DFT results

Mg3Au2Zn (P4/mmm) | PBEsol (remark: doubtful) | density of states within about 0.4 eV of the Fermi energy 0.266 states/eV per atom
Sn6Au3NiPd2 (C2/m, #12) | PBEsol | atomic volume 20 Å3/atom
Sc5PS4 (Immm, #71) | MACE-MPA-0 (machine-learned potential) | atomic volume 18 Å3/atom
MgCdI4 (P2/m) | PBEsol+D3(BJ) | calculated bandgap energy 2.0 eV
TaNb2VO8 (P2/m, #10) | PBEsol | density of states within about 0.4 eV of the Fermi energy 0.455 states/eV per atom | electron spin polarization in an energy window around EF 32.68 % | largest single-site spin moment (m_max) 1.519 μ_B
NiMoSrP2 (I-4m2, #119), neutral missing Sr atom, 25-site supercell, all Δμ = 0 relative to the elemental phases | TM (remark: doubtful: it includes the strain energy of another functional's geometry) | E_f 3.2 eV
monoclinic wolframite NbScO4, Sc-site Y, 1 in every 4 substituted | r²SCAN | ΔE_sub -0.2 eV
NiMg6O8 (Fm-3m, #225) | HSE12 | calculated bandgap energy 3.8 eV
SnYMg14 (P-6m2, #187), neutral interstitial H atom, 32-site supercell, all Δμ = 0 relative to the elemental phases | HSE06 (remark: doubtful: it includes the strain energy of another functional's geometry) | E_f -0.3 eV
Y3PtAuAgIn3 (P3), neutral Ag-on-In antisite, 27-atom cell, from the pure elements | PBEsol | E_f 0.6 eV
Ni3La2MgSb4 (P-4m2, #115), neutral interstitial Sb, supercell size: 30 atoms | LDA | density of states within about 0.4 eV of the Fermi energy 0.447 states/eV per atom
RaTe (110) surface (Fm-3m, #225), film 12.6 angstroms in thickness | r²SCAN | calculated direct gap Eg,dir 1.730 eV
wolframite-type MoZnO4 | HSE06 | calculated largest energy gap near the Fermi level 3.557 eV | calculated HOMO-LUMO energy gap ΔEHL 3.557 eV; vs observed: band gap 3.17 eV (powder, diffuse reflectance)
Ta4Mg2Se3S5 (Pm, #6) | PBEsol | vt (polycrystal) 2.718 km/s | θD from the mean sound velocity 338.7 K
Al6S2OSe6 (Imm2) | PBEsol | formation energy -1.1 eV per atom
MoV2B6 (P6/mmm, #191), vanadium-site Ti, 1 in every 6 substituted | BLYP (remark: doubtful: it includes the strain energy of another functional's geometry) | ΔE_sub -1.1 eV